Within MACE-MPA-0 (machine-learned potential), orthorhombic Ti2SnBaO6 [No. 25] is found to have a cell volume per atom of 15 Å³ per atom. trigonal cadmium metaarsenate [No. 162] was studied in GW (G₀W₀@PBE), where its theoretical direct gap Eg,dir equals 3.972 eV. Within DFT (PBEsol), monoclinic Hf3CN2 [No. 10] (+1% equibiaxial strain in (100)) is found to have an electronic DOS in a window of about ±0.4 eV centered on the Fermi energy of 0.255 states/eV per atom, a total energy per atom referenced to zero strain of 4.098 meV atom⁻¹ and a mean in-plane normal stress in the tension-positive convention of 5.673 GPa. CoNiO2 [R-3m] (+1.2% biaxial strain in the (11-20) plane) was studied in DFT (PBE), where its electronic DOS in a window of about ±0.2 eV centered on the Fermi energy equals 0.661 states/eV per atom, its mean carrier speed at the Fermi energy equals 1.256 10⁵ m/s, its spin polarization near the Fermi level equals -99.90 %, its largest atomic spin magnetic moment equals 2.381 Bohr magnetons, its total energy per atom referenced to zero strain equals 1.977 meV atom⁻¹ and its mean in-plane normal stress in the tension-positive convention equals 3.084 GPa. half-Heusler TaFeSb [F-43m] was studied in PBE+U, where its bulk modulus K equals 177 GPa. Within DFT (PBEsol), orthorhombic silicon carbide [No. 44] (-3% equibiaxial strain in (001)) is found to have a cell volume per atom of 11 Å³ per atom. Measurements on unstrained SiC (R3m) find a volume of 10.33 Å³/atom (diffraction). Within MACE-MPA-0 (machine-learned potential), tetragonal HfAl2PbO6 [No. 123] is found to have a cell volume per atom of 11 Å³ per atom. Within DFT (LDA), LiLaVAs2 [Pmmm] (+3.6% biaxial strain in the (100) plane, other dimensions held) is found to have a theoretical band-gap energy of 0.0 eV. Within GLLB-SC, monoclinic TiHfGe2O8 [No. 6] (remark: doubtful) is found to have a conduction-band effective mass of 6.59 m0. Within DFT (PBEsol), tetragonal NaCaO2 [No. 123] is found to have a highest Γ-point phonon frequency of the simulation cell of 427.5 cm-1. triclinic PdPtSe2S2 [No. 2] (-2% axial strain in the [001] direction) was studied in rev-vdW-DF2, where its unit cell dimension a equals 5.614 Å, its b lattice parameter equals 5.722 Å, its c equals 7.764 Å, its theoretical density equals 6.979 g cm⁻³, its average nearest-neighbor distance equals 2.310 Å and its minimum first-shell coordination distance d_min of S equals 2.129 Å. A 2D form of lead diiodide was studied in revPBE, where its average two-dimensional elastic modulus E2D equals 13.53 N/m. Within DFT (PBE), rhombohedral ScIn3O6 [No. 146] (-0.75% equibiaxial strain in (0001)) is found to have a cell volume per atom of 13 Å³ per atom. Within DFT (PBEsol), rhombohedral ZnCdSi2O6 [No. 146] is found to have a theoretical density of 5.601 g cm⁻³, an average nearest-neighbor distance of 1.840 Å, a unit cell dimension a of 4.834 Å and an avg. NN distance at the Si site (6 neighbors) of 1.804 Å. GeSi7 [P-4m2] (-3% biaxial strain in the (001) plane, other dimensions held) was studied in PET-MAD-S 1.6 (machine-learned potential), where its lowest Γ-point phonon frequency excluding acoustic modes (imaginary reported as negative) equals 105.2 cm-1. Within vdW-DF-cx, SbBN2 [P-6m2] is found to have an electronic DOS in a window of about ±0.2 eV centered on the Fermi energy of 0.418 states/eV per atom.